| Crystal | Space group | System | Theory | Remark | Result | experimental value |
|---|---|---|---|---|---|---|
| orthorhombic Ge₃Si₃C₂ | No. 25 | - | DFT-PBEsol | - | longest distance from Ge to its first shell of neighbours 2.402 Å | - |
| rhombohedral Li₂AsBiO₆ | No. 146 | - | DFT-PBE | doubtful: it includes the strain energy of another functional's geometry | formation energy -1.37 eV per atom | - |
| hexagonal SiIn | No. 186 | - | DFT-PBE | - | volume 27.4 Å³ per atom | - |
| trigonal Sn₂S₃Se | No. 156 | - | optB88-vdW | - | theoretical smallest direct gap 1.042 eV | - |
| trigonal CdHgTe₂ | No. 156 | pressure: 4 GPa | DFT-PBE | - | volume 33.1 Å³ per atom | - |
| tetragonal MgZnO₂ | No. 115 | biaxially strained by -1.2% in the (100) plane | HSE06@PBE | - | theoretical smallest direct gap 3.612 eV | MgZnO2 (alloy, P63mc): band gap 4.5 eV (film) |
| rhombohedral Sc₃InN₄ | No. 166 | biaxially strained by -2% in the (0001) plane | PET-OMAD-S+D3(BJ) (machine-learned potential) | - | energy relative to the unstrained cell 12.85 meV/atom; mean in-plane stress, positive in tension -9.535 GPa | - |
| Cr2CGe MAX phase | P63/mmc | - | PET-OMat-S (machine-learned potential) | - | volume 11.2 Å³ per atom | - |
| triclinic Hf₃ZrO₈ | No. 1 | - | SevenNet-l3i5+D3(BJ) (machine-learned potential) | - | bulk modulus 175 GPa | - |
| NiZnSn2 | P-3m1 | -1% biaxial strain in the (0001) plane | DFT-PBE | - | lowest optical phonon at the zone centre (negative if imaginary) 115.6 cm⁻¹ | - |
| rhombohedral Bi₃InS₃Se₃ | No. 160 | under biaxial strain of +2% in the (001) plane, other dimensions fixed | PBE+D3(BJ) | - | mean distance to the nearest neighbour 2.809 Å; shortest distance from Bi to its first shell of neighbours 2.753 Å; longest distance from Bi to its first shell of neighbours 3.086 Å | - |
| trigonal Pb₂Ge₅C | No. 156 | - | MACE-MPA-0 (machine-learned potential) | - | shear modulus (Hill average) 18.75 GPa; Young's modulus (Hill average) 50.36 GPa; elastic constant C11 75.78 GPa; elastic constant C12 36.33 GPa; elastic constant C13 40.74 GPa; elastic constant C33 98.46 GPa | - |